Calculated properties

formula  space group  system  experimental value  method  V/N [A^3/atom]
L10 CoPt  P4/mmm  -  volume 13.34 Å³/atom (diffraction)  MACE-MPA-0 (machine-learned potential)  14
In3S4  Fd-3m  -  volume 22.02 Å³/atom (diffraction)  OFR2  24
Cd2InSn  P21/m  -  -  DFT-HSE06  25
orthorhombic CTe2 (carbon ditelluride)  Cmce  pressurized to 3 GPa  -  r²SCAN+D3(BJ)  27
trigonal In5GaN5As  P3m1  -  -  DFT-PBEsol  16
triclinic Li7Nb12S24  P-1  -  -  DFT-HSE06  18
cubic NaCaP  F-43m  -  -  DFT-r2SCAN  26
Hf3Rh  Cmcm  -  -  DFT-PBEsol  19